| Compound | Symmetry | System | observed | Method | Remark | Result |
|---|---|---|---|---|---|---|
| Sr3HfMn2O9 | P-3m1 | - | - | PBEsol+DMFT | - | largest local d moment surviving at long times in the paramagnet 2.931 μB; highest instantaneous on-site magnetic moment of the d electrons 3.136 μB |
| V2MoO8 | Cmm2 | - | - | hybrid DFT (HSE06) | - | theoretical band-gap energy 2.06 eV |
| SrSn2Se3 | Immm | - | - | DFT (PBEsol) | - | Debye temperature from elastic constants 228.5 K |
| C14H16N2Se6 | P-1 | at 4 GPa | - | rVV10 | doubtful | hole eff. mass (directional harmonic avg.) 1.984 mₑ |
| HfSTe | F-43m | - | - | LAK | - | mean atomic volume 29.4 Å³/atom |
| ordered Ti0.5Zr0.5O2 | C2/m | uniaxially strained by +3% along [001], zero transverse strain | unstrained Ti0.5Zr0.5O2 (alloy, Pbcn): band gap = 3.65 eV (diffuse reflectance at room temperature) | v2-sregTM | - | theoretical band-gap energy 3.23 eV |
| SrCu | P63/mmc | - | - | DFT (r2SCAN) | - | C33 38.61 GPa; C44 6.84 GPa; Hill-averaged Poisson ratio 0.296; speed of sound (longitudinal, polycrystalline) 3.222 km s⁻¹; polycrystalline transverse sound velocity 1.734 km s⁻¹; Debye temperature from elastic constants 183.2 K |
| Sr2ZnGa | R3m | - | - | PET-OMat-S (machine-learned potential) | - | C44 5.55 GPa; Hill-averaged Poisson ratio 0.281; speed of sound (longitudinal, polycrystalline) 2.998 km s⁻¹; polycrystalline transverse sound velocity 1.656 km s⁻¹; Debye temperature from elastic constants 168.3 K |
| ordered Mg1.5Zn0.5PbS2Se | P1 | cell parameters taken from Mg3ZnCd2S4Se2 | - | PBEsol+U | - | CBM effective mass 0.79 mₑ |
| Ti4Fe | I4/m | - | - | LAK | - | DOS within ~0.2 eV of E_F 1.149 states/eV per atom |
| Sr2CuGaO3S | P4/nmm | - | band gap = 2.43 eV (powder, diffuse reflectance) | hybrid DFT (HSE06) | - | theoretical minimum direct band gap 2.042 eV; hole eff. mass (directional harmonic avg.) 0.979 mₑ |
| UCoP2 | I4/mmm | - | - | HISS | - | net magnetization 0.84 μB per atom |